DFT results

Compound & Space group & Case & experiment & Theory & Remark & Result \\
\hline
Cs$_{5}$RbBr$_{6}$ & P2/m & - & - & WC & - & volume 37.0 Å^3/atom \\
Cs2PtC2 & P-3m1 & -1.5% biaxial strain in the (10-10) plane & - & r²SCAN & doubtful & harmonic mean of the directional hole effective masses 0.328 m_0 \\
zirconium ditelluride & P$\bar{3}$m1 & - & - & PBE+D3(BJ) & - & volume 28.4 Å^3/atom \\
PbCl2 & Fm-3m & - & PbCl2 (orthorhombic, Pnma): shear modulus = 10.24 GPa (single crystal, 298 K, isotropic Hill average from single-crystal elastic constants, Brillouin scattering) & PBE & - & arithmetic mean of the Voigt and Reuss shear moduli 11.12 GPa; polycrystalline Young's modulus (Hill) 30.36 GPa; C$_{11}$ 66.52 GPa; C$_{12}$ 22.92 GPa; C$_{44}$ 6.84 GPa \\
RbMgF3 & Pm-3m & on the lattice of KMgF3 & - & r²SCAN & - & average nearest-neighbor distance 2.150 angstrom; mean bond length between the Rb site and its 12 nearest neighbours 2.808 angstrom \\
purple plague (AuAl$_{2}$) & Fm$\bar{3}$m & - & volume = 18.00 Å³/atom (diffraction) & r²SCAN & - & volume 18.0 Å^3/atom \\
ordered In$_{0.5}$Ga$_{0.5}$N & P3m1 & -1.2% uniaxial strain parallel to [0001] & In0.5Ga0.5N (alloy, wurtzite, P63mc): band gap = 1.75 eV (film, 295 K, optical absorption) & MS2 & - & calculated VBM–CBM gap 0.40 eV \\
molybdenum disulfide & - & freestanding sheet, uniaxial strain of +1% in the sheet plane, transverse to the shortest primitive vector & - & PBE & - & average nearest-neighbor distance 2.412 angstrom; separation of the outermost nuclei along the surface normal 3.117 angstrom; distance from sulfur to the closest atom in its first coordination shell 2.412 angstrom; distance from S to its farthest first-shell neighbor 2.421 angstrom; lateral strain ε$_{lat}$ (in-plane) -0.234 % \\
BiSbSeTe$_{2}$ & - & freestanding sheet, biaxial in-plane strain ε = +1% & - & PBE & - & calculated VBM–CBM gap 0.62 eV \\
GdPd$_{3}$ & Pm$\bar{3}$m & +1.6% biaxial strain parallel to (110), zero out-of-plane strain & unstrained GdPd3 (cubic AuCu3 type, Pm-3m): saturation moment per atom = 1.75 μB (1.8 K, isothermal magnetisation) & PBEsol & - & magnetic moment per atom 1.78 μB/atom \\
ordered PbZr$_{0.5}$Ti$_{0.5}$O$_{3}$ & R3m & - & - & vdW-DF-cx & - & volume 13.4 Å^3/atom \\
TiSi$_{2}$O$_{6}$ & C222 & under biaxial strain of -1.5% in the (100) plane & - & optB88-vdW & doubtful: the cell isn't fully relaxed & volume 15.5 Å^3/atom \\